Computed values

Crystal, Space group, Case, Method, Remark, Enthalpy of formation [eV atom⁻¹], experiment
V2RuPt, Pmmm, 3 + 3 superlattice, DFT-PBEsol, -, -0.34, -
HfInN2, P4/nmm, 2 + 2 superlattice, DFT-HSE06, doubtful: it includes the strain energy of another functional's geometry, -0.66, -
CoGe, Pnma, -, DFT-r2SCAN, -, -0.06, -
monoclinic Cu2SnS3, -, -, DFT-r2SCAN, doubtful: it includes the strain energy of another functional's geometry, -0.44, "formation enthalpy -263.8 kJ/mol (powder, measured enthalpy of 2CuS + SnS reaction)"
PdPtNi2Ge2, P21/m, 2 + 2 superlattice, PET-OMat-S (machine-learned potential), -, -0.42, -
Cr2FeAl, Immm, -, DFT-r2SCAN, -, 0.10, -
CsTlPdSe2, Imm2, -, WC, doubtful: it includes the strain energy of another functional's geometry, -0.59, -
Li2AuSb, F-43m, -, PET-MAD-S 1.6 (machine-learned potential), -, -0.58, -